Simulation summary

When La3Ir2B2N3 (space group I4/mmm) is calculated with PBEsol, the mean atomic volume is 14.8 Å³ per atom.
When Sr2MgTeO6 (space group C2/m) is calculated with HSE06, the mean atomic volume is 12.4 Å³ per atom.
We ran r²SCAN on PbSnO4 (space group P2/c) and found that its mean atomic volume is 12.8 Å³ per atom.
We ran r²SCAN on Sr2PtGa3 (space group P-6m2) and found that its mean atomic volume is 25.1 Å³ per atom.
When La3WSi6O18 (space group P3) is calculated with r²SCAN, the mean atomic volume is 13.8 Å³ per atom.
When YRuB2 (space group Pnma) is calculated with r²SCAN, the mean atomic volume is 12.4 Å³ per atom.
We ran r²SCAN+rVV10 on Mg8Zn3GeTe12 (space group P1) and found that its mean atomic volume is 32.3 Å³ per atom.
When CaPd2Ga (space group P63/mmc) (no spin) is calculated with r²SCAN, the mean atomic volume is 19.3 Å³ per atom.
When ordered AuIn0.5Al0.5O2 (space group P-3m1) is calculated with r²SCAN, the mean atomic volume is 12.9 Å³ per atom.
When B2 FeCo (space group Pm-3m) is calculated with OFR2, the mean atomic volume is 11.1 Å³ per atom. Measurements on it find a volume of 11.66 Å³/atom (diffraction).
We ran r²SCAN on Sc5SeS5 (space group C2/m) and found that its mean atomic volume is 19.6 Å³ per atom.
We ran r²SCAN on LiNi6Ga6 (space group P6/mmm) and found that its mean atomic volume is 13.0 Å³ per atom.
We ran r²SCAN on TiMo8 (space group I4/mmm) and found that its mean atomic volume is 15.6 Å³ per atom.
We ran r²SCAN+U+rVV10 on triclinic copper(II) tungstate (space group P-1) and found that its mean atomic volume is 10.9 Å³ per atom. As measured, CuWO4 (P-1) has a volume of 11.10 Å³/atom (diffraction).
We ran r²SCAN on Ag2TeS (space group Cmc21) and found that its mean atomic volume is 24.9 Å³ per atom.
When EuCuGa2 (space group Cmcm) is calculated with r²SCAN+rVV10, the mean atomic volume is 19.2 Å³ per atom.